Simulation summary

Formula	Space group	System	Functional	Remark	Result	observed
wurtzite SiGe	P63mc	-	DFT-LDA	-	isotropic shear modulus μ (Hill approximation) 59.22 GPa; Hill Young's modulus E$_H$ 144.2 GPa; elastic constant C$_{11}$ 174.1 GPa; elastic constant C$_{12}$ 47.92 GPa; elastic constant C$_{13}$ 30.30 GPa	-
wurtzite GaN	P63mc	on the lattice of AlN	MACE-MPA-0 (machine-learned potential)	-	isotropic shear modulus μ (Hill approximation) 93.52 GPa; Hill Young's modulus E$_H$ 246.6 GPa; elastic constant C$_{11}$ 381.2 GPa; elastic constant C$_{12}$ 188.8 GPa; elastic constant C$_{13}$ 135.7 GPa; elastic constant C$_{33}$ 359.3 GPa	unstrained GaN (P63mc): shear modulus = 118 GPa, C13 = 106 GPa (single crystal, 300 K); unstrained GaN (hexagonal, P63mc): Young's modulus = 305 GPa (Voigt average of measured single-crystal stiffnesses); unstrained GaN (wurtzite, P63mc): C11 = 390 GPa (single crystal, bulk), C12 = 145 GPa (single crystal, bulk), C33 = 398 GPa (single crystal, bulk)
L12 MnPt$_3$	-	-	GGA-PBE	doubtful	isotropic shear modulus μ (Hill approximation) 89.86 GPa; Hill Young's modulus E$_H$ 237.0 GPa; elastic constant C$_{11}$ 304.9 GPa; Voigt-Reuss-Hill Poisson ratio ν$_{VRH}$ 0.319; polycrystalline longitudinal elastic wave velocity v$_l$ 4.381 km s⁻¹; aggregate shear-wave velocity V$_S$ 2.261 km s⁻¹	-
IrCoNiAl$_3$	P3m1	-	MACE-MPA-0 (machine-learned potential)	-	isotropic shear modulus μ (Hill approximation) 77.33 GPa; Hill Young's modulus E$_H$ 204.7 GPa; elastic constant C$_{11}$ 321.8 GPa; elastic constant C$_{12}$ 136.9 GPa; elastic constant C$_{13}$ 115.0 GPa; elastic constant C$_{33}$ 365.7 GPa	-